[PET-OMat-S (machine-learned potential)] magnesium manganese telluride (Mg₃MnTe₄) (space group P-4m2): volume = 34 Å³/atom
[GGA-PBE] ordered Cs₀.₅Rb₀.₅LuSe₂ (space group P-1), atomic ordering with C2/m symmetry: volume = 31 Å³/atom
[LDA] delta′-NbN (space group P63/mmc): volume = 10 Å³/atom; vs experiment: volume 10.55 Å³/atom (diffraction)
[revPBE] ordered In₀.₅Ga₀.₅AlO₃ (space group R3): volume = 10 Å³/atom